Calculated properties

When zirconium chloronitride [R3̄m, #166] is calculated with PET-OMat-S+D3(BJ) (machine-learned potential), the volume is 17.1 Å³ per atom. As measured, it has a volume of 17.29 Å³/atom (diffraction).